Simulation summary

Task: estimate the r2SCAN+U result for Na$_{5}$Mn$_{2}$GaF$_{12}$ (P$\bar{1}$).
Answer: largest atomic moment 4.17 μB, magnetisation 0.00 T and lead of parallel spins over the best other order -6 meV per magnetic atom

Task: estimate the r2SCAN result for MnSc$_{2}$S$_{4}$ (Fd$\bar{3}$m).
Answer: largest atomic moment 4.22 μB, magnetisation 0.00 T and lead of parallel spins over the best other order -7 meV per magnetic atom
In experiments on it, the ordered moment is 5.27 μB (cubic spinel, single crystal, for Mn, 1.38 K, single-crystal neutron diffraction refinement).

Task: estimate the r2SCAN+U+rVV10 result for CuTiF$_{6}$ (copper(II) hexafluorotitanate) (P2/c).
Answer: largest atomic moment 0.81 μB, magnetisation 0.00 T and lead of parallel spins over the best other order -21 meV per magnetic atom

Task: estimate the r2SCAN result for InCr$_{2}$Te$_{4}$ (Fd$\bar{3}$m).
Answer: largest atomic moment 3.45 μB, magnetisation 0.39 T, size of the spin polarisation at Fermi level 76 % and lead of parallel spins over the best other order 58 meV per magnetic atom

Task: estimate the r2SCAN+rVV10 result for PbCuCrS$_{3}$ (Cmcm).
Answer: largest atomic moment 2.84 μB, magnetisation 0.32 T and lead of parallel spins over the best other order 3 meV per magnetic atom

Task: estimate the r2SCAN+U result for Cu$_{2}$HfO$_{4}$ (I4$_{1}$/a) (remark: the magnetic order is undecided).
Answer: largest atomic moment 0.64 μB, magnetisation 0.00 T and lead of parallel spins over the best other order 0.0 meV per magnetic atom

Task: estimate the r2SCAN result for CrTaO4 (P2/c).
Answer: largest atomic moment 2.42 μB, magnetisation 0.00 T and lead of parallel spins over the best other order -3 meV per magnetic atom

Task: estimate the r2SCAN+U result for NiV$_{3}$O$_{8}$ (P1) (remark: the magnetic order is undecided).
Answer: largest atomic moment 1.66 μB, magnetisation 0.26 T and lead of parallel spins over the best other order 0.0 meV per magnetic atom

Task: estimate the r2SCAN result for Ba$_{5}$Nb$_{3}$O$_{11}$ (P4/mmm) (remark: the magnetic order is undecided).
Answer: largest atomic moment 0.08 μB, magnetisation 0.01 T, size of the spin polarisation at Fermi level 25 % and lead of parallel spins over the best other order 2 meV per magnetic atom

Q: What does r2SCAN give for Sc$_{3}$Ni$_{2}$Os$_{4}$ (Cmcm) (remark: the magnetic order is undecided)?
A: The largest atomic moment is 0.47 μB, the magnetisation is 0.04 T, the size of the spin polarisation at Fermi level is 16 % and the lead of parallel spins over the best other order is 0.0 meV per magnetic atom.

Q: What does r2SCAN give for CaTh2Ni2 (P-6m2)?
A: The largest atomic moment is 0.16 μB, the magnetisation is 0.04 T, the size of the spin polarisation at Fermi level is 31 % and the lead of parallel spins over the best other order is 38 meV per magnetic atom.

Q: What does r2SCAN+U give for Na4NiO3 (Cc) (remark: the magnetic order is undecided)?
A: The largest atomic moment is 1.52 μB, the magnetisation is 0.20 T and the lead of parallel spins over the best other order is 0.0 meV per magnetic atom.